DFT-LDA predicts that hexagonal GaTe in P6_3/mmc has a calculated smallest valence-to-conduction band gap at the same k-point of 0.508 eV. Experimentally, GaTe (P63/mmc) has a smallest direct gap of 1.45 eV (film, optical transmission).
rev-vdW-DF2 gives a neutral vacant Ti site in TaTiSi4 in Amm2 (30-atom supercell) an electronic DOS in a window of about ±0.4 eV centered on the Fermi energy of 0.339 states/eV per atom.
GGA-PBE predicts that Fe incorporated on the Ru sublattice in RuLaSi in P4/nmm (1 in every 8 substituted) has an electronic DOS in a window of about ±0.4 eV centered on the Fermi energy of 0.676 states/eV per atom.
PBE+D3(BJ) gives SnCuO2 in P4mm an a of 3.856 angstrom, a D_calc of 5.907 g/cc, an average nearest-neighbor distance of 2.034 angstrom and a mean interlayer spacing ⟨d⟩ of 4.050 angstrom.
r2SCAN meta-GGA gives Nb6AlIn in Pm-3 an a of 5.243 angstrom.
rev-vdW-DF2 predicts that a 2D slab of HfSeTe in P3m1 (layer count 1) has a work function of 4.91 eV.
r2SCAN meta-GGA predicts that the (11-20) surface of InGa2PAs2 in P3m1 (4.1 Å film) has a specific surface energy of 0.51 J m-2.
GGA-PBEsol gives the (11-20) YLaO3 surface in P-3m1 (5.7 Å thick) a CBM depth below vacuum of 1.47 eV.
GGA-PBEsol gives S incorporated on the I sublattice in a sheet of ZnI2 (1 in every 24 substituted) a substitutional energy of 1.49 eV.
GGA-PBE gives the (100) surface of BaAl4 in I4/mmm (9.2 Å film) a work function of 3.49 eV.
revPBE gives Ni3S2 in R32 a mean atomic volume of 13.9 Å3/atom. In the lab, it shows a volume of 13.60 Å³/atom (diffraction).
GGA-PBE gives Cd10SeSTe8 in Cm a mean nearest-neighbour (NN) distance of selenium for a coordination number of 4 of 2.763 angstrom and a mean nearest-neighbour (NN) distance of sulfur for a coordination number of 4 of 2.669 angstrom.
PBE0 gives Br substituting for Se in Mg4SSeTe2 in Pm (1 in 4) a calculated E_LUMO − E_HOMO of 0.000 eV.
GGA-PBE predicts that Nb3TaP4 in Pm has an a of 6.384 angstrom, a b lattice parameter of 3.337 angstrom and a cell parameter along the c axis of 6.589 angstrom.
DFT-LDA gives neutral Se on the Sn site (next to 6 S) in Sn4S7Se in R3m (24-atom supercell) an average outward movement of the atoms coordinating the defect site of -0.037 angstrom and a displacement d_max of the most displaced host atom of 0.051 angstrom.
MACE-MPA-0 (machine-learned potential) gives the (010) FeSb2 surface in Pnnm (9.8 Å thick) a specific surface energy of 0.88 J m-2.
GGA-PBE gives substitutional N in Si-I (1 in every 32 substituted) a calculated E_LUMO − E_HOMO of 0.000 eV.
revPBE predicts that the (11-20) PbCdSSe surface in R3m (8.1 Å thick) has a calculated smallest valence-to-conduction band gap at the same k-point of 1.707 eV.
GGA-PBEsol predicts that ZnCu2Ni in P4/mmm (-1.6% biaxial strain in the (001) plane) has an electronic DOS in a window of about ±0.4 eV centered on the Fermi energy of 0.296 states/eV per atom.
DFT-LDA predicts that the (11-20) LaSrGe4 surface in P6/mmm (8.7 Å thick) has an average nearest-neighbor distance of 2.731 angstrom, a film thickness (nucleus to nucleus) of 6.535 angstrom and a separation of the closest pair of atoms of 2.480 angstrom.
r2SCAN meta-GGA predicts that the (110) facet of hieratite (K2SiF6) (11.4 Å thick) has a CBM depth below vacuum of 0.80 eV.
RPBE+D3 predicts that the (11-20) surface of trigonal BaSi2 in P-3m1 (8.1 Å film) has a work function of 3.01 eV.
HSE06 hybrid DFT gives Ge incorporated on the Ga sublattice in GaScN2 in R-3m (1 in every 7 substituted) (remark: doubtful) a net magnetic moment of the simulation cell (spin only) of 0.250 μB and a max. atomic spin moment ms of 0.050 μB.
rVV10 gives Cu incorporated on the Ni sublattice in cubic Laves phase Ni2Sc (1 in every 16 substituted) (remark: doubtful: it includes the strain energy of another functional's geometry) a substitutional energy of 0.43 eV.